Simulation summary

Mg2Pb in Fm-3m | PBE | volume 27.6 Å³/atom [expt.: volume 26.38 Å³/atom (293 K, diffraction)]
Chevrel-phase HgMo6S8 | r²SCAN | density 6.12 g/cm³ | cohesive energy 4.59 eV/atom | states at Fermi level 0.542 per eV per atom
AlRuO4 in #14 | r²SCAN+rVV10 | formation energy -2.04 eV/atom
NaSrP in #189 | LAK | formation energy -0.96 eV/atom
RbMnTi2O6 in Immm | r²SCAN | theoretical least direct gap 0.70 eV
TlPO2F2 in #2, start: r²SCAN | G₀W₀@r²SCAN | least direct gap by G0W0 from r2SCAN 7.25 eV | excess of the least direct gap over the band gap by G0W0 from r2SCAN 0.00 eV
CsK5O2I2 in #65 | r²SCAN | magnetic moment 0.00 μB/atom
Y3Pt7Be2 in #166 | PBE | magnetic moment 0.00 μB/atom
Ba4TlN2 in #166 | rev-vdW-DF2 | density 5.72 g/cm³ | energy above competing phases 35 meV/atom | states at Fermi level 0.64 per eV per atom
PtRh2O5 in #15 | r²SCAN | density 9.13 g/cm³ | energy above competing phases 135 meV/atom | cohesive energy 4.55 eV/atom | states at Fermi level 0.10 per eV per atom
RbCrCl3 in P4/mbm | r²SCAN+U | largest atomic moment 3.48 μB | magnetisation 0.37 T | lead of parallel spins over the best other order 5.9 meV per magnetic atom
anti-K2NiF4-type Ba4As2O | r²SCAN+rVV10 | formation energy -1.80 eV/atom